* HSnPSe3, nanosheet: HSEsol calculated band gap 2.0 eV
* Ga3As3H2, nanosheet: HSE06@PBE calculated band gap 1.5 eV
* fluorite CdF2 in Fm-3m, cubic: HSE06@PBE calculated band gap 5.1 eV [experiment: band gap = 8.0 eV (approximate)]
* orthorhombic PbHfO3 in Pbam, orthorhombic: GGA-PBE calculated band gap 2.7 eV [experiment: band gap = 3.4 eV (perovskite, optical measurement)]
* Pb2InNbO6 in Amm2, orthorhombic, biaxial ε∥ = -2%, (100) plane: HSE calculated band gap 4.1 eV
* SrIn2S4 in Cccm, orthorhombic, strained +3% in shear between [010] and [100]: PW91 calculated band gap 2.2 eV
* Li2Zn3Te4 in P-43m, cubic, biaxial ε∥ = +1.6%, (111) plane: GLLB-SC calculated band gap 2.0 eV
* CdZnS2 in P3m1: r2SCAN+D3(BJ) calculated band gap 1.8 eV
* tetragonal PbTiO3 in P4mm, tetragonal, biaxial ε∥ = -1%, (110) plane: GGA-PBE calculated band gap 1.5 eV
* La3AgSiS7 in P63, hexagonal, uniaxially strained by -1.5% along [0001]: HSE calculated band gap 2.8 eV
* BSb, nanosheet: GGA-PBE calculated band gap 0.3 eV
* rock-salt HgS in Fm-3m, started as rocksalt: DFT-LDA calculated band gap 0.0 eV [experiment: HgS (trigonal): band gap = 2.0 eV (approximate value)]
* Mg2CdO3 in Immm, orthorhombic, +3% biaxial strain in (001), no Poisson relaxation: GGA-PBE calculated band gap 1.5 eV
* InScO3 in P63/mmc, hexagonal: GLLB-SC calculated band gap 4.4 eV
* cubic Li3Bi in Fm-3m, cubic: GW (G0W0@PBEsol) calculated band gap 0.9 eV [experiment: band gap = 0.7 eV (thermal gap)]
* CuGaSiO4 in Cc, +3% biaxial strain in the (001) plane: HSE06+D4 calculated band gap 1.9 eV